{"compound": "Cs2LiCrI6", "space_group": "P-3m1", "method": "HSE06+SOC", "calculated widest gap near the Fermi level [eV]": 1.756, "calculated gap between filled and empty levels [eV]": 1.756, "largest spin moment on one atom [μB]": 3.258, "largest orbital moment on one atom, in size [μB]": 0.067}
{"compound": "CsRb2Ag3Sb2", "space_group": "R-3m", "method": "HSE06 hybrid DFT", "density [g/cm³]": 5.043, "mean distance to the nearest neighbour [Å]": 3.157, "lattice constant a [Å]": 6.537, "lattice constant c [Å]": 23.25, "mean distance from Sb to its 3 nearest neighbours [Å]": 2.713}
{"compound": "sillimanite (Al2SiO5)", "space_group": "Pnma", "system": "Mn replacing Al (Mn_Al) (6-fold site), 1 in 8", "measured": "undoped Al2SiO5 (Pnma): band gap 9.1 eV (single crystal, XPS valence edge plus core-level electron energy loss onset)", "method": "HSE06 hybrid DFT", "calculated widest gap near the Fermi level [eV]": 3.340, "calculated gap between filled and empty levels [eV]": 3.340, "net spin moment of the cell [μB]": 4, "largest spin moment on one atom [μB]": 3.489}
{"compound": "GaAl2N2P", "space_group": "P3m1", "system": "(11-20) slab, 6.7 Å film", "method": "HISS", "electron affinity [eV]": 3.42}
{"compound": "VHfTaC3", "space_group": "I4mm", "system": "(100) slab, 4.7 Å film", "method": "r2SCAN meta-GGA", "density of states within about 0.2 eV of the Fermi level [states/eV per atom]": 0.467}
{"compound": "NbBr2I2", "space_group": "Immm", "system": "Se replacing I (Se_I) (site 1 of 2), 1 in 16", "method": "PBEsol+DMFT", "largest lasting moment of a d shell in the paramagnet [μB]": 0.403, "largest instantaneous moment of a d shell [μB]": 1.671}
{"compound": "ZrTaNb2", "space_group": "P4/mmm", "method": "DFT (PBEsol)", "formation energy [eV per atom]": 0.06}
{"compound": "ZrTiN2", "space_group": "I41/amd", "system": "(001) slab, 10.9 Å film", "method": "r2SCAN meta-GGA", "calculated band gap [eV]": 0.00}